DFT results

Q: What does HSE06 give for α-LiAlO2 [R-3m]?
A: The theoretical electronic band gap is 8.42 eV.

Task: estimate the HSE06 result for V2MoO8 [Pmmn].
Answer: theoretical electronic band gap 2.26 eV

Q: What does r2SCAN give for Lu2SF4 [P4/mbm]?
A: The theoretical electronic band gap is 4.39 eV.

Q: What does HSE06 give for LaLuSe3 [Cmcm]?
A: The theoretical electronic band gap is 1.11 eV.

Task: estimate the PBEsol result for CaZnSi [P63/mmc].
Answer: theoretical electronic band gap 0.00 eV

Q: What does HSE06 give for RaSeS [C2/m]?
A: The theoretical electronic band gap is 2.03 eV.

Q: What does HSE06 give for ScNiAs [F-43m]?
A: The theoretical electronic band gap is 0.71 eV.

Task: estimate the HSE06 result for Cu2Si2S5 [C2].
Answer: theoretical electronic band gap 3.00 eV

As measured, Cu3NbSe4 (P-43m) has a band gap of 2.13 eV (optical).
Q: What does HSE06 give for sulvanite Cu3NbSe4 [P-43m]?
A: The theoretical electronic band gap is 2.16 eV.

Task: estimate the r2SCAN result for KPd2Ag [R-3m].
Answer: theoretical electronic band gap 0.00 eV

Q: What does HSE06 give for niobium dioxychloride [P21/m]?
A: The theoretical electronic band gap is 3.90 eV.

Task: estimate the HSE06 result for Cs3Ir2Br9 [P-3m1].
Answer: theoretical electronic band gap 1.82 eV

Q: What does r2SCAN give for KBa4B3N6 [R-3m]?
A: The theoretical electronic band gap is 2.62 eV.

Q: What does HSE06 give for TlSi2P2 [C2/m]?
A: The theoretical electronic band gap is 0.19 eV.

Task: estimate the HSE06 result for BaThI6 [P-31c].
Answer: theoretical electronic band gap 4.15 eV

Q: What does PBE give for NiPt2Zn [P4/mmm]?
A: The theoretical electronic band gap is 0.00 eV.